Calculated properties

Task: estimate the phonons at Γ and the response to a field (r²SCAN) result for AgZn2AlTe4 [I-42m].
Answer: zero-frequency dielectric constant ε(0) given to AMSET 10.2 and effective POP energy 25 meV

Q: What does r²SCAN give for Ag6TcF12 [R-3]?
A: The net spin moment is 0.1 Bohr magnetons per atom.

Q: What does Meep, on r²SCAN give for CrAu5 [Cmmm]?
A: The polarization extinction ratio (PER) of the wire grid at 365 nm is 21.5 dB and the wire-grid polarizer transmittance at 365 nm is 64 %.

Q: What does HSE06+D3 give for Er3Ga5O12 garnet?
A: The enthalpy of formation is -2.8 eV/atom.

Q: What does r²SCAN+rVV10 give for BaRh [Cmcm]?
A: The current spin polarisation (positive for majority spin) is 0.00 %, the rms Fermi velocity is 4.19 10⁵ m/s, the lowest intraband plasma frequency over all polarization directions is 1.97 eV, the resistivity × mean free path (ρλ) is 23.6 10⁻¹⁶ Ω m², the ρ0λ along the optimal transport axis is 12.5 10⁻¹⁶ Ω m² and the highest ρλ among the transport axes is 46.3 10⁻¹⁶ Ω m².

Q: What does r²SCAN give for Sc3Ni2 [I4/mmm]?
A: The phonon-limited resistivity at 300 K along the most conductive direction (r2SCAN) is 23.53 uOhm cm, the resistivity anisotropy ρ_max/ρ_min (r2SCAN) is 1.16, the phonon contribution to the electrical resistivity at 77 K (Ziman formula) is 4.70 uOhm cm, the phonon-limited (1/ρ)(dρ/dT) at T = 300 K from r2SCAN is 0.350 % per K, the τ_Drude (300 K, r2SCAN) is 8.9 fs and the intraband plasma energy at the r2SCAN level is 4.72 eV.

Q: What does r²SCAN give for LaNi2Si [Cmcm]?
A: The volume per atom is 17 A^3/atom.
Experiment gives LaNi2Si (R-3m) a volume of 17.63 Å³/atom (293 K, diffraction).

Task: estimate the GGA-PBEsol result for In5Bi3 [I4/mcm].
Answer: density ρ 8.94 g cm⁻³, energy relative to competing phases 28 meV/atom and total DOS at the Fermi energy 0.51 per eV per atom

Task: estimate the r²SCAN+rVV10 result for Mg2Ge3O8 [C2/m].
Answer: bulk modulus K 165 GPa

Q: What does Boltzmann equation in r²SCAN+rVV10 give for Y4Te7 [P-42m] (remark: without scattering by electrons; metallic, and in good metals electrons carry most of the heat; the lattice part leaves out scattering by electrons, so may be too high)?
A: The lattice thermal conductivity anisotropy ratio κ_max/κ_min at 300 K (BTE, r2SCAN) is 1.25, the lattice thermal conductivity along the least conductive direction at 300 K (BTE, r2SCAN) is 2.57 W/mK and the average κ_lat (r2SCAN+vdW, 300 K) is 2.99 W/mK.

Q: What does r²SCAN give for CsAsCl4 [Pbcm]?
A: The bulk modulus K is 8 GPa.

Q: What does r²SCAN give for the (10-12) face of Sr3(BO3)P [P6_3/mmc]?
A: The γ_surf is 0.9 J m⁻².

Task: estimate the r²SCAN+U result for CaMnSiO4 [Pnma].
Answer: bulk modulus K 110 GPa

Task: estimate the r²SCAN+rVV10 result for the (021) face of Hg5Pb [Pmmn].
Answer: γ_surf 0.5 J m⁻²

Task: estimate the r²SCAN+rVV10 result for PbZrO3 (PZO) [R-3].
Answer: aa component of the lattice thermal conductivity tensor at 300 K (BTE with r2SCAN force constants) 6.51 W/mK, r2SCAN lattice thermal conductivity κL in the b direction at 300 K from the phonon Boltzmann equation 6.51 W/mK, lattice contribution to the c-axis thermal conductivity at 300 K from Boltzmann transport theory at the r2SCAN level 1.47 W/mK, phonon mean-free-path at a normalised accumulated thermal conductivity of 0.5 at 300 K (Peierls–Boltzmann equation, r²SCAN) 39.6 nm, isotropic average of the lattice thermal conductivity tensor at 300 K without isotopic disorder (phonon Boltzmann equation, r2SCAN meta-GGA) 4.85 W/mK and four-phonon scattering fraction for heat-carrying modes at 300 K from the Boltzmann transport equation with r2SCAN 4.8 %
In the lab, PbZrO3 (Pbam) shows a thermal conductivity of 0.0136 W/(cm K) (ceramic, 345.2 K, 74.5% dense, measured in vacuum).

Task: estimate the r²SCAN, harmonic result for DyPt8P2 [C2/m].
Answer: ω_max (r2SCAN) 473 cm⁻¹, ω_min at cell-doubling q-points (r2SCAN, negative if imaginary) 36 cm⁻¹, upper edge divided by lower edge of the lowest-frequency gap in the r2SCAN phonon spectrum (set to 1 without a gap) 1.59, 1D u_rms(Pt) at 0 K (r2SCAN) 0.03138 angstrom, ⟨F⟩_Pt (r²SCAN) 168 N/m and 1D u_rms(Pt) at 298 K (r2SCAN) 0.078 angstrom

Q: What does r²SCAN give for the (100) face of SnGe2O6 [P4_2/mnm]?
A: The γ_surf is 1.2 J m⁻².

Q: What does r²SCAN give for the (111) surface of Mg2Pd2Ga [C2/c]?
A: The γ_surf is 1.1 J m⁻².

Task: estimate the r²SCAN result for LaFeRhGe2 [I-4m2].
Answer: density ρ 7.91 g cm⁻³, energy relative to competing phases 60 meV/atom, E_coh per atom 5.04 eV/atom and total DOS at the Fermi energy 0.44 per eV per atom

Q: What does r²SCAN+rVV10 give for the (310) face of ZrW4O12 [I4/mmm]?
A: The γ_surf is 1.3 J m⁻².

Q: What does r²SCAN give for Mn2Fe4Ga2C [P4/mmm]?
A: The net spin moment is 1.8 Bohr magnetons per atom.

Q: What does r²SCAN, from the optical spectrum give for TaWB [Cmcm]?
A: The Drude plasma frequency is 4.68 eV.

Q: What does HSE06 give for pyrochlore samarium stannate?
A: The largest principal value of the lattice thermal conductivity tensor at 300 K (HSE06, phonon BTE) is 3.82 W/mK.

Q: What does r²SCAN+rVV10 give for K2SnO3 [Pnma]?
A: The enthalpy of formation is -1.8 eV/atom.